[r2SCAN+D3] aragonite-type SrCO₃: energy of formation = -2.5 eV per atom [experiment: formation enthalpy = -1220.1 kJ/mol, or -2.5291 eV/atom (298 K)]
[PBEsol+U] CoGa2O4 (Imma) (remark: of the electrons alone, at long wavelengths, on the crystal relaxed again in that, with a U of 3.32 eV on Co): refractive index = 2.17, birefringence = 0.0322 [experiment: CoGa2O4 (spinel, Fd-3m): refractive index = 2.212 (single crystal, at 300 nm, ellipsometry)]
[rev-vdW-DF2] elpasolite Cs₂AgBiCl₆: calculated least direct gap = 2.72 eV
[HSE06 with spin-orbit coupling] γ-CsPbI₃, geometry: r2SCAN-rVV10: calculated least direct gap = 1.18 eV
[BLYP] CaCu5-type LaNi₅: bulk modulus = 119 GPa [experiment: bulk modulus = 127 GPa (hexagonal)]
[LC-ωPBE] CdI2-type CoBr₂, using the Hubbard-U-corrected r2SCAN-rVV10 structure: calculated least direct gap = 8.65 eV [experiment: CoBr2 (P-3m1): band gap = 3.0 eV (film, 1 layer, scanning tunnelling spectroscopy)]
[RPBE] Gd1 H2 N1 O5 (P2₁, #4) (remark: it relaxed far from the starting structure): volume = 12 Å³ per atom [experiment: volume = 10.11 Å³/atom (296 K, diffraction)]
[PBE+D3] O3 Sb2 (Fd3̄m, #227): volume = 17 Å³ per atom [experiment: volume = 17.10 Å³/atom (diffraction)]
[r2SCANh] titanite (CaTiSiO₅) (C2/c, #15): calculated band gap = 4.4 eV
[OFR2] SbF3 (Ama2): energy of formation = -2.2 eV per atom [experiment: formation enthalpy = -217.2 kcal/mol (298 K)]
[revPBE] Ru2MnGe (Fm-3m): volume = 14 Å³ per atom
[r²SCAN] Li2B4O7 (I41cd): volume = 9 Å³ per atom [experiment: volume = 8.89 Å³/atom (diffraction)]
[PBE0] diamond-cubic Ge: calculated band gap = 1.3 eV
[r2SCAN+U+rVV10] F5 Mo1 (C2/m, #12): volume = 13 Å³ per atom [experiment: volume = 14.65 Å³/atom (diffraction)]
[r²SCAN] 1T-TiSe2 (P-3m1): isotropic shear modulus = 19.1 GPa, isotropic Young's modulus = 46.3 GPa, isotropic Poisson's ratio = 0.214, elastic constant C11 = 112 GPa, elastic constant C12 = 24.6 GPa, elastic constant C13 = 6.4 GPa [experiment: C11 = 120 GPa, C12 = 42 GPa]
[HSE06+D3] C4 K2 N4 Zn1 (Fd3̄m, #227): calculated band gap = 7.8 eV
[HSEsol] rock-salt CaO (Fm-3m) (remark: without LO-TO splitting): top optical phonon = 291 cm⁻¹ [experiment: highest zone-centre phonon = 295 cm⁻¹ (infrared dielectric response)]
[vdW-DF-cx] scheelite CaWO₄: elastic constant C33 = 129 GPa, elastic constant C44 = 31.5 GPa, elastic constant C66 = 36.5 GPa [experiment: C33 = 130.18 GPa (single crystal), C44 = 34 GPa (single crystal, 293 K), C66 = 45.07 GPa (300 K, ultrasound velocities)]
[MS2] Al4 Ca1 O7 (C2/c, #15): lattice constant a = 12.865 Å, lattice constant b = 8.881 Å, lattice constant c = 5.442 Å, cell angle β = 106.71 degrees [experiment: a = 12.886, b = 8.883, c = 5.442 Å (295 K, powder X-ray diffraction, on the paper's own axes)]
[HSEsol] F3 Mn1 Na1 (Pnma, #62) (remark: in its own antiferromagnetic order): net moment = 0.0 μB per atom
[PBEsol, Reuss's bound at 300 K, on the crystal relaxed again in that] Bi12 O20 Si1 (I23, #197): bulk modulus = 58 GPa [experiment: bulk modulus = 63 GPa (powder, synchrotron X-ray diffraction under pressure)]
[LAK] B3 MgS: energy of formation = -1.7 eV per atom [experiment: MgS (Fm-3m): formation enthalpy = -79.4 kcal/mol (298 K)]
[r2SCAN+D3] chalcopyrite AgGaSe₂: lattice constant a = 5.986 Å, lattice constant c = 10.917 Å [experiment: a = 5.985, c = 10.9 Å (chalcopyrite, 298 K)]
[r2SCAN+D3] L21 Cu₂MnIn: spin moment of Mn = 3.94 μB